Computed values

NaLaCu2I6 (R-3) by vdW-DF-C09 (remark: doubtful: it relaxed to a cell whose proportions differ from the given one's by over 8%) → volume 35.3 Å³ per atom
orthorhombic CaZrO3 (Pnma) by PBEsol → volume 12.7 Å³ per atom; vs measured: volume = 12.87 Å³/atom (diffraction)
W2CoIr (Pmma), (010) in-plane biaxial strain of -1.5% by r2SCAN → lattice constant a 4.328 Å, lattice constant b 10.91 Å, lattice constant c 4.655 Å, density 18.71 g/cm³, mean distance to the nearest neighbour 2.634 Å, shortest distance from Co to its first shell of neighbours 2.610 Å
V3Mo3Si2 (R32), +5.4% shear strain between [1-100] and [0001] by SCAN → density of states within about 0.2 eV of the Fermi level 0.385 states/eV per atom
YLuN2 (P-3m1) by LDA (remark: doubtful: it includes the strain energy of another functional's geometry) → formation energy -2.09 eV per atom
CeLi2In (Fm-3m) by PBEsol+SOC → magnetic moment 0.21 μB per atom
SrCaS2O8 (R-3) by HSE06 (remark: doubtful: it includes the strain energy of another functional's geometry) → formation energy -2.34 eV per atom
Ga4Al3P2As5 (Imm2) by LAK → electron effective mass 0.29 electron masses
BaRuGa6 (P4/mmm) by WC → density of states within about 0.2 eV of the Fermi level 0.450 states/eV per atom
CuHg2GaS4 (I-42m) by vdW-DF3-opt2 (remark: doubtful: it includes the strain energy of another functional's geometry) → formation energy -0.41 eV per atom
SrCa5Se6 (C2/m) by vdW-DF2 → computed smallest direct gap 2.955 eV
CCl2F3I (Cmce) by HSE06+D3(BJ) → computed smallest direct gap 3.329 eV, hole mass (harmonic mean over directions) 1.348 m_e
Ti2Nb2CN (P3m1) by WC → computed band gap 0.00 eV
AgGaS2 (R-3m), under +1.5% shear between [11-20] and [1-100] by HSE06 (remark: doubtful) → hole mass (harmonic mean over directions) 0.557 m_e
PbBi2O6 (P-31m) by r2SCAN → hole mass (harmonic mean over directions) 0.615 m_e, shear modulus (Hill average) 36.70 GPa, Young's modulus (Hill average) 96.46 GPa, elastic constant C11 183.9 GPa, elastic constant C12 101.2 GPa
Mo3Ag4Cu (P2/m) by PBEsol+DMFT → largest lasting moment of a d shell in the paramagnet 0.300 μB, largest instantaneous moment of a d shell 1.858 μB, mass enhancement of the quasiparticles 1.184
Cu2Ge2SSe3 (Cmmm) by PBEsol → density of states within about 0.2 eV of the Fermi level 0.491 states/eV per atom
pseudobrookite Sc2TiO5, (001) in-plane biaxial strain of +1.6% by PBEsol → volume 12.7 Å³ per atom
ScMnPb (Pnma) by MVS → density of states within about 0.4 eV of the Fermi level 0.679 states/eV per atom, largest spin moment on one atom 3.922 μB
La4Y2Ge3Se3 (Cm) by HISS → computed band gap 0.00 eV
Ru3PtAl4 (Pmmm) by PBEsol+DMFT → largest lasting moment of a d shell in the paramagnet 0.079 μB, largest instantaneous moment of a d shell 1.370 μB, mass enhancement of the quasiparticles 1.137
CrVNbN3 (I4mm) by SevenNet-0 (machine-learned potential) (remark: doubtful: it relaxed to a cell whose proportions differ from the given one's by over 8%) → volume 9.8 Å³ per atom
TaCoNiAl (F-43m) by PBEsol → bulk modulus 218 GPa
tetragonal HgO by rev-vdW-DF2 → computed band gap 0.00 eV; vs measured: HgO (montroydite, Pnma): band gap = 1.9 eV